First-principles data

With HSE06 hybrid DFT, we obtain for CaPtO3 (Cmcm) a computed smallest direct gap of 3.154 eV.

With evGW@r2SCAN, we obtain for YBiO2I2 (P4mm) (+1% biaxial strain in the (001) plane) a computed smallest direct gap of 3.853 eV.

Calculations on Ca2AsCl (P4/mmm) with r2SCAN meta-GGA yield a computed smallest direct gap of 0.366 eV.

With r2SCAN meta-GGA, we obtain for AgAlSiO4 (I-4) a computed smallest direct gap of 3.159 eV.

With HSE06 hybrid DFT, we obtain for ScAlN2 (R3m) (+2% uniaxial strain along [0001]) a computed smallest direct gap of 4.460 eV.

Experiment gives CdAl2Se4 (I-4) an optical gap of 2.95 eV (assuming a direct transition, at room temperature, by optical transmittance and reflectance, on a single crystal). With HSE06 hybrid DFT, we obtain for cadmium aluminum selenide (CdAl2Se4) (P-42m) a computed smallest direct gap of 2.746 eV.

Calculations on KHBr2 (R-3m) (-1.2% uniaxial strain along [1-100]) with TPSSh yield a computed smallest direct gap of 5.599 eV.

Calculations on RbCN (Pmmn) with HSE06 hybrid DFT yield a computed smallest direct gap of 7.138 eV.